First-principles data

With PET-MAD-S 1.6 (machine-learned potential), we obtain for Nb₄CP₃ [P3m1, No. 156] an average volume per atom of 14.9 Å³/atom.
Calculations on Sb2Te3 [Immm] with r2SCAN+D3(BJ) yield a heat of formation of 0.02 eV per atom. In the lab, Sb2Te3 (rhombohedral, R-3m) shows a formation enthalpy of -56.5 kJ/mol, or -0.117 eV/atom (298 K).
With PET-OMAD-S (machine-learned potential), we obtain for In₆AlN₇ [I-4m2, No. 119] a lowest optical-branch frequency at the BZ center (negative for an imaginary mode) of 59.87 cm⁻¹.
Calculations on TaLuS₂ [P-6m2, No. 187] with DFT-PBEsol (remark: without LO-TO splitting) yield a highest phonon wavenumber at q = 0 (without LO–TO splitting) of 414 cm⁻¹.
With DFT-PBEsol, we obtain for In₂GaAlO₆ [Cm, No. 8] ((001)-plane biaxial strain: -1%) a longest In–neighbour distance in the first coordination sphere of 2.486 Å and an ε_⊥ (normal to the (001) plane) of 0.545 %.
With rSCAN, we obtain for Mg3P [Pm-3m] an average volume per atom of 18.6 Å³/atom.
With PET-OMat-S (machine-learned potential), we obtain for ZrSc₅N₆ [C2/m, No. 12] a bulk modulus B of 204 GPa.
Calculations on InAl₃O₆ [Cm, No. 8] ((001)-plane biaxial strain: -0.5%) with PBE+D3(BJ) (remark: doubtful) yield a directionally averaged hole effective mass (harmonic mean) of 2.761 m_e.
With DFT-PBE, we obtain for TiSi₃O₈ [C2, No. 5] a calculated smallest valence-to-conduction band gap at the same k-point of 4.282 eV.
With PW91, we obtain for Ga2PAs [R3m] a calculated smallest valence-to-conduction band gap at the same k-point of 0.962 eV. When GaP0.5As0.5 (alloy, F-43m) is measured, the smallest direct gap is 2.04 eV (polycrystal, 1e+17 carriers per cm³, 300 K, electroreflectance).
Calculations on GaMgInO₄ [R3m, No. 160] (at p = 7.5 GPa) with DFT-PBEsol yield an a-axis lattice constant of 3.300 Å, a unit cell dimension c of 24.89 Å, a volumetric mass density of 5.792 g/cm³, an average nearest-neighbour interatomic distance of 1.959 Å and a ⟨d⟩ from the Mg site to its 4 NNs of 1.951 Å.
Calculations on Mo2CoNi [Pmmm] with DFT-r2SCAN (remark: doubtful: it includes the strain energy of another functional's geometry) yield a heat of formation of 0.11 eV per atom.
With PBE+U, we obtain for CrSO₃F [Pnma, No. 62] a max. atomic spin moment m_s of 4.390 μB.
Calculations on Nb2S5 [I4/mmm] with DFT-r2SCAN yield a DOS near E_F (about ±0.2 eV) of 0.421 states/eV per atom.
With PET-OMat-S (machine-learned potential), we obtain for face-centered cubic Cs an average volume per atom of 116.4 Å³/atom. In experiments on Cs (Im-3m), the volume is 111.66 Å³/atom (78 K, diffraction).
With DFT-PBE, we obtain for GeSiN₂O [P2₁, No. 4] ((001)-plane biaxial strain: +2.4%) an average volume per atom of 13.6 Å³/atom.